DFT results

[PET-MAD-S 1.6 (machine-learned potential)] Pd1 Sn2 (space group Pnnm): heat of formation = -0.30 eV atom⁻¹ [experiment: Pd1 Sn2 (I41/acd): formation enthalpy -150 kJ/mol, or -0.518 eV per atom (at 300 K, by direct drop calorimetry)]
[LDA] nickel germanide (NiGe) (space group P2_13): heat of formation = -0.24 eV atom⁻¹
[r²SCAN+rVV10] ScIn3Se6 (space group R3m) (remark: doubtful: it includes the strain energy of another functional's geometry): heat of formation = -0.96 eV atom⁻¹
[HSE06] In1 La1 O1 Te2 (space group Aem2): heat of formation = -1.73 eV atom⁻¹
[r2SCAN] Ag1 Au1 Ca2 (space group P4/mmm): heat of formation = -0.55 eV atom⁻¹
[MACE-MPA-0 (machine-learned potential)] Cu1 Lu1 O2 Y1 (space group I4mm): heat of formation = -2.35 eV atom⁻¹
[MACE-MPA-0 (machine-learned potential)] Ag2 Ga1 O4 (space group I4_1/a): heat of formation = -0.68 eV atom⁻¹
[PBEsol] LaCuOTe (space group P4/nmm): heat of formation = -1.91 eV atom⁻¹
[r²SCAN+SOC] Au1 Mo1 Zn1 (space group P4mm): heat of formation = 0.12 eV atom⁻¹
[RPA@PBEsol] MnCu2Al Heusler alloy (space group Fm-3m) (remark: doubtful: it includes the strain energy of another functional's geometry): heat of formation = -0.19 eV atom⁻¹
[r2SCAN] Hf1 Nb1 O6 Y1 (space group P-31c): heat of formation = -3.48 eV atom⁻¹
[LDA] Ag1 Au1 Cu1 (space group I4mm) (remark: doubtful: it includes the strain energy of another functional's geometry): heat of formation = 0.02 eV atom⁻¹
[LDA] RbScMgBr6 (space group P312) (remark: doubtful: it includes the strain energy of another functional's geometry): heat of formation = -1.96 eV atom⁻¹
[LDA] Ag4 S1 Te3 Zr1 (space group Cm) (remark: doubtful: it includes the strain energy of another functional's geometry): heat of formation = -0.31 eV atom⁻¹
[PBEsol+SOC] Si3Ge5 (space group Amm2) (remark: doubtful: it includes the strain energy of another functional's geometry): heat of formation = 0.02 eV atom⁻¹
[PBEsol] Cu1 In5 (space group P-3m1): heat of formation = 0.06 eV atom⁻¹
[AM05] MgScSi2 (space group P4/mmm): heat of formation = -0.39 eV atom⁻¹
[LDA] gamma-TaNO: heat of formation = -2.40 eV atom⁻¹
[rVV10] S4 Se2 Ti1 V2 (space group P-3m1): heat of formation = -1.02 eV atom⁻¹
[LDA] As4 Si3 (space group Fd-3m): heat of formation = 0.14 eV atom⁻¹
[PBEsol] Al1 As2 B4 P3 (space group R3m): heat of formation = -0.16 eV atom⁻¹
[LDA] InSnSb (space group F-43m): heat of formation = 0.16 eV atom⁻¹
[GAM] Hf2 Pt1 S2 Se4 (space group P3m1) (remark: doubtful: it includes the strain energy of another functional's geometry): heat of formation = -0.63 eV atom⁻¹
[HSE06] AlB2-type ScZn2: heat of formation = -0.38 eV atom⁻¹